First-principles data

r2SCAN+rVV10 predicts that PrAuSb2 (P4/nmm, no. 129) has a density of 9.46 g/cm³, an energy above competing phases of 35 meV/atom and a states at Fermi level of 0.26 per eV per atom. DFT-r2SCAN predicts that ZrNiP2 (P4/nmm, no. 129) has a density of 6.08 g/cm³, an energy above competing phases of 25 meV/atom, a cohesive energy of 5.31 eV/atom and a states at Fermi level of 0.25 per eV per atom. DFT-r2SCAN gives Na4Fe2SiAs4 (I-42m) a theoretical band gap of 0.34 eV. r2SCAN with spin-orbit coupling predicts that Pb2ReO4F3 (Cc, no. 9) has a spin splitting at the valence edge in r2SCAN of 0.000 meV, a spin splitting at the conduction edge in r2SCAN of 129 meV and a valley splitting of the valence edge in r2SCAN of 0.000 meV. r2SCAN+U gives Ag3Ni2F7 (I4/mmm, no. 139) a theoretical band gap of 1.88 eV. r2SCAN+rVV10 predicts that MnNi6GeTe (Cmcm, no. 63) has a formation energy of -0.17 eV per atom. DFT-HSE06 predicts that Cs2KAs (P63/mmc, no. 194) has a theoretical band gap of 0.68 eV. Measurements on Li4P2S6 (trigonal P321) find a band gap of 3.74 eV (powder, diffuse reflectance spectroscopy). r2SCAN+rVV10 gives lithium hexathiohypodiphosphate (Li4P2S6) (P-31m, no. 162) a theoretical band gap of 2.93 eV. PBEsol, harmonic gives La2Os2I (P63/mmc, no. 194) (element: Os) a lowest optical phonon at Γ (negative if imaginary) by PBEsol of 23 cm⁻¹, a highest phonon at Γ without the LO shift by PBEsol of 140 cm⁻¹, a lowest phonon among the waves that double the cell (negative if imaginary) by PBEsol of 15 cm⁻¹, a most imaginary phonon (negative, or 0 if there is none) by PBEsol of 0 cm⁻¹, a top of the phonon spectrum by PBEsol of 164 cm⁻¹ and a mean phonon frequency by PBEsol of 82 cm⁻¹. r2SCAN+rVV10 gives ordered K0.5Na0.5VN2 (P4/nmm, no. 129) a density of 3.40 g/cm³, an energy above competing phases of 20 meV/atom and a cohesive energy of 4.83 eV/atom. PBEsol+U+V gives MnWI5 (Ama2, no. 40) (element: W) a mean U by linear response of 2.98 eV, a mean V to the ligands by linear response of 0.09 eV and a d share of the valence-band top by PBEsol+U+V of 30 %. DFT-r2SCAN gives cesium silver bismuth chloride double perovskite an electronic permittivity by r2SCAN of 3.84. DFT-HSE06 predicts that MgPuO2(OH)4·2H2O (I4, no. 79) has a formation energy of -1.53 eV per atom. DFT-HSE06 gives BiHgO2Br (C2/c, no. 15) a theoretical least direct gap of 3.00 eV. DFT-HSE06 predicts that aluminium arsenate (AlAsO4) (C2221, no. 20) has a theoretical least direct gap of 6.23 eV. DFT-r2SCAN predicts that Fe2Ir3Al (P-3m1, no. 164) has a magnetic moment of 0.80 μB per atom.